GeS [P4/nmm], (103) surface, ending in S over Ge and S, from the bulk band edges
functional: HSE06
electron affinity (EA): 3.54 eV
observed: GeS (Pnma): electron affinity 4.11 eV (photoemission ionisation energy minus band gap)

SiB3 [Imma, orthorhombic], (010) slab, half a layer of Si termination above Si, from the bulk band edges
functional: HSE06
electron affinity (EA): 3.88 eV